Simulation summary

AlNi (space group R-3m) was studied in PET-OMAD-S (machine-learned potential), where its B0 equals 137 GPa. As measured, AlNi (Pm-3m) has a bulk modulus of 166 GPa.
niobium(IV) carbide (NbC) (space group P6_3/mmc) was studied in PET-OMAD-S (machine-learned potential), where its B0 equals 285 GPa. As measured, NbC (Fm-3m) has a bulk modulus of 281 GPa (powder, synchrotron X-ray diffraction in a diamond anvil cell to 38 GPa).
Within PET-OMAD-S (machine-learned potential), Mg4Ag4BiSb3 (space group P-43m) is found to have a B0 of 60 GPa.
rocksalt rubidium hydride was studied in DFT-PBE, where its B0 equals 11 GPa. In experiments on it, the bulk modulus is 10 GPa (powder, high-pressure X-ray diffraction).
Au2CuAl (space group I-4m2) was studied in DFT (r2SCAN), where its B0 equals 154 GPa.
Li3Sb (space group Fm-3m) (-2.25% uniaxial strain along [111]) was studied in DFT-PBEsol, where its B0 equals 37 GPa.
tantalum trialuminide (TaAl3) (space group P4/mmm) was studied in DFT-PBEsol, where its B0 equals 114 GPa.
NbMo (space group P4/mmm) (3 + 3 superlattice) was studied in MACE-MPA-0 (machine-learned potential), where its B0 equals 248 GPa.
Within LDA+U, wurtzite CdS (space group P63mc) is found to have a B0 of 68 GPa. When it is measured, the bulk modulus is 62 GPa.
α-KHF2 (space group I4/mcm) was studied in PET-OMAD-S (machine-learned potential), where its B0 equals 28 GPa. In experiments on it, the bulk modulus is 25.1 GPa (powder).
Within SevenNet-0 (machine-learned potential), TiNbMoAl (space group F-43m) (on the lattice of TiNbMoRu) is found to have a B0 of 178 GPa.
Within PET-OMAD-S (machine-learned potential), B2 MgSc (space group Pm-3m) is found to have a B0 of 47 GPa.
HfMoVC2 (space group R3m) was studied in DFT-PBEsol, where its B0 equals 240 GPa.
ScInGaN3 (space group P3m1) was studied in DFT-PBEsol, where its B0 equals 203 GPa.
Hf2CO (space group P-3m1) was studied in DFT-PBEsol, where its B0 equals 223 GPa.
CsCl-type ruthenium monoaluminide was studied in PET-OMAD-S (machine-learned potential), where its B0 equals 205 GPa. When RuAl (Pm-3m) is measured, the bulk modulus is 208 GPa.
titanium monosulphide (TiS) (space group P-6m2) was studied in DFT-PBEsol, where its B0 equals 157 GPa.
Ru2CuAl (space group I-4m2) was studied in DFT (r2SCAN), where its B0 equals 225 GPa.
Within DFT-PBEsol, ordered Ge0.25Si0.75 (space group P3m1) is found to have a B0 of 87 GPa.
Within PET-OMAD-S (machine-learned potential), body-centered cubic elemental tantalum (at 4 GPa) is found to have a B0 of 191 GPa. In experiments on Ta (Im-3m) at ambient pressure, the bulk modulus is 196.3 GPa.
TiNb2CN2 (space group P-6m2) was studied in SevenNet-0 (machine-learned potential), where its B0 equals 291 GPa.
ordered In0.5Ga0.5P (space group P3m1) (+2.4% uniaxial strain along [0001]) was studied in DFT-PBEsol, where its B0 equals 68 GPa.